A sheet of gallium(II) selenide (space group P-6m2) (1 layer) was studied in HSE06@PBE, where its E_vac − E_VBM equals 6.28 eV. In experiments on GaSe (P-6m2), the ionisation energy is 5.4 eV (ultraviolet photoemission in ultrahigh vacuum).

Within r²SCAN, a (11-20)-oriented In1 N3 Sc1 Y1 surface (space group P3m1) (10.0 Å film) is found to have an E_vac − E_VBM of 3.77 eV.

Within r²SCAN, a sheet of Mo1 Se3 Te1 W1 (space group C2/m) (2 layers) is found to have an E_vac − E_VBM of 4.64 eV.

The (11-20) surface of Ga5P4As (space group R3m) (7.8 Å film) was studied in PBE+D3, where its E_vac − E_VBM equals 5.19 eV.

Within GGA-PBE, a (10-10)-oriented Ga1 N3 Sc2 surface (space group P-3m1) (10.8 Å film) is found to have an E_vac − E_VBM of 4.30 eV.

A (001) film of tantalum(V) nitride (about 10 Å thick, with Nb for the outermost Ta) was studied in GGA-PBEsol, where its E_vac − E_VBM equals 4.64 eV.

Within WC, the (100) surface of ZnO (space group P42/mnm) (5.5 Å film) is found to have an E_vac − E_VBM of 5.29 eV. When ZnO (P63mc) is measured, the ionisation energy is 7.3 eV (n-type, photoelectric emission).

Within GGA-PBE, a (100)-oriented ordered Ga0.4Al0.6Sb surface (space group C2) (19.4 Å film) is found to have an E_vac − E_VBM of 4.57 eV.